## Al3B4N7 in R3m
rSCAN results
calculated smallest direct gap: 4.673 eV

## SrIn2I4 in C2/m, No. 12
DD-r2SCANH+SOC results
calculated smallest direct gap: 3.740 eV

## CsYS2 in P63/mmc, No. 194
HISS results
calculated smallest direct gap: 4.271 eV

## ordered Ga0.8Al0.2Sb in Imm2, No. 44
r2SCAN0 results
calculated smallest direct gap: 1.768 eV
lab value: Ga0.8Al0.2Sb (alloy, F-43m): band gap = 0.94 eV (300 K, cast ingot, p-type 8.6e17 to 2.8e18 cm-3, optical)

## ordered Ga0.5Al0.5Se0.5S0.5 in P3m1, No. 156, biaxially strained by -3% in the (0001) plane, cell otherwise fixed
HSE06+D3(BJ) results
calculated smallest direct gap: 3.156 eV

## RbScIn2I6 in R3, No. 146, in the RbYIn2I6 lattice
DFT-HSE06 results
calculated smallest direct gap: 2.819 eV

## GeSi4C5 in R3m, on the lattice of SnSi4C5
DFT-r2SCAN results
calculated smallest direct gap: 3.110 eV

## Sr2SnO4 in P21/m, No. 11, in the Sr2GeO4 lattice
DFT-HSE06 results
calculated smallest direct gap: 4.438 eV
lab value: unstrained Sr2SnO4 (Cmce): optical gap = 4.6 eV (roughly, at an unstated temperature, by optical absorption)

## ordered CuIn0.5Ga0.5O2 in P2/m, No. 10
DFT-HSE06 results
calculated smallest direct gap: 2.077 eV

## SnWO5 in Amm2, No. 38
DFT-HSE06 results
calculated smallest direct gap: 1.753 eV
harmonic mean of the directional hole effective masses: 2.093 m_0

## Ca4Sn2SeO7 in Pm, No. 6
DFT-HSE06 results
calculated smallest direct gap: 1.376 eV

## Cu3P in Pm-3m, No. 221
DFT-HSE06 results
calculated smallest direct gap: 1.442 eV